First-principles data

A sheet of BiSbTe3 (R3m) (2 layers) was studied in PBEsol+D3(BJ), where its calculated E$_{gap}$ equals 0.49 eV.

The (010) surface of ZrTa (Cmmm) (7.2 Å film) was studied in PBEsol (remark: doubtful), where its D(E$_{F}$) equals 1.696 states/eV per atom.

An ultrathin sheet of InBr was studied in PBEsol, where its ionisation energy equals 4.98 eV.

Within PBEsol, the (11-20) face of ordered Ta$_{0.5}$Nb$_{0.5}$C (R-3m, rhombohedral) (4.7-Å-thick slab) is found to have an electron work function of 4.35 eV.

Within LDA, the (010) surface of KYAl8 (C2/m) (8.6 Å film) is found to have a mean density of states in a window of roughly ±0.2 eV centred on E$_{F}$ of 0.419 states/eV per atom.

Within MACE-MPA-0+D3(BJ) (machine-learned potential), the In$_{Al}$ defect (site 1 of 2) in Al$_{2}$GaSc$_{3}$N$_{6}$ (P1, triclinic) (substitution level 1/4) is found to have an energy of substitution of 2.98 eV.

The V$_{Ga}^{0}$ defect (site 4 of 4) in AlGa$_{2}$As$_{3}$ (P1, triclinic) (24-atom simulation cell, with respect to the elemental phases) was studied in SevenNet-0 (machine-learned potential), where its defect formation energy equals 2.19 eV.

antifluorite Na$_{2}$S (Fm-3m, cubic) was studied in r2SCAN, where its a-axis lattice constant equals 6.518 Å, its ρ equals 1.872 g cm⁻³, its mean NN distance equals 2.822 Å and its minimum nearest-neighbour distance equals 2.822 Å. Experiment gives Na2S (Fm-3m) a = 6.539 Å (antifluorite) and a density of 1.856 g/cm³ (293 K).

Within PET-OMat-S+D3(BJ) (machine-learned potential), the V$_{F}^{0}$ defect in rutile MgF$_{2}$ (P4$_{2}$/mnm, tetragonal) (+1.5% biaxial (001) strain, 24-atom supercell, Mg-rich conditions) is found to have a defect formation energy of 1.68 eV.

Within PBE, SrBaNF (R3m, rhombohedral) is found to have a calculated lowest direct bandgap of 1.755 eV.

The (10-10) surface of wurtzite GeC (P63mc) (8.4 Å film, hydrogen-capped) was studied in LDA, where its ionisation energy equals 4.51 eV.

Within PBE, the (10-10) surface of hcp Sc (P63/mmc) (14.4 Å film) is found to have an electron work function of 3.53 eV. Experiment gives Sc (P63/mmc) a work function of 3.5 eV.

Within PET-MAD-S 1.6 (machine-learned potential), Cd$_{2}$BaCTe (P3m1, trigonal) is found to have a K$_{0}$ of 51 GPa.

Within PET-OMAD-S (machine-learned potential), the (10-10) face of δ′-NbN (7.7-Å-thick slab) is found to have a surface energy of 1.91 J/m^2.

The Ir$_{Ni}^{0}$ defect (next to 4 Ge and 2 Si) in IrNi$_{3}$Ge$_{2}$Si$_{2}$ (I4mm, tetragonal) (32-atom supercell) was studied in PBE, where its mean density of states in a window of roughly ±0.4 eV centred on E$_{F}$ equals 0.256 states/eV per atom.

The C$_{B}$ defect (next to 2 B) in NiCoB$_{2}$ (Amm2, orthorhombic) (8.33% C doping) was studied in PBEsol, where its a-axis lattice constant equals 2.939 Å, its cell length b equals 2.918 Å, its length of lattice vector c equals 7.170 Å, its mean dopant–neighbour distance over the 2 closest atoms equals 1.664 Å and its ΔV/V (per-atom volumes) equals -0.242 %.